Computed values

Experiment gives MnF2 (P42/mnm) a volume of 13.11 Å³/atom (diffraction). DFT (PBEsol) gives manganese difluoride (MnF2) (space group No. 139) a volume of 11 Å³/atom.
PET-OMat-S (machine-learned potential) gives Mn4Co5 (space group I4/mmm) a formation enthalpy of 0.0 eV/atom.
r²SCAN-L predicts that an atomically thin sheet of ordered SnSe0.5Te0.5 has a calculated min. direct gap of 0.805 eV.
r2SCAN meta-GGA predicts that Ca2LaYGa4Si4 (space group C2/m) has a ρ of 4.502 g/cm³, an average nearest-neighbor distance ⟨d_NN⟩ of 2.618 Å, an a of 19.16 Å, a cell length b of 4.087 Å, a unit-cell edge length c of 7.086 Å and a ∠(a, c) of the conventional cell of 111.6 degrees.
HSE06+D3(BJ) predicts that C12H14N4O6Zn (space group P-1) (remark: doubtful: it includes the strain energy of another functional's geometry) has a formation enthalpy of -0.4 eV/atom.
r2SCAN meta-GGA gives Ca2OPo (space group P4/nmm) a compression modulus of 52 GPa.
MS-B86bl predicts that AsSSc3Se (space group No. 44) ((001) in-plane biaxial strain of -1.5%, no out-of-plane cell relaxation) has a density of states within about 0.2 eV of the Fermi energy of 0.431 states/eV per atom, an E_strained − E_unstrained of 7.167 meV atom⁻¹ and a mean in-plane normal stress in the tension-positive convention of -3.351 GPa.
PET-OMat-S (machine-learned potential) predicts that Au2GdPb (space group No. 225) has a lowest zone-centre optic mode frequency (negative when imaginary) of 66.64 cm-1.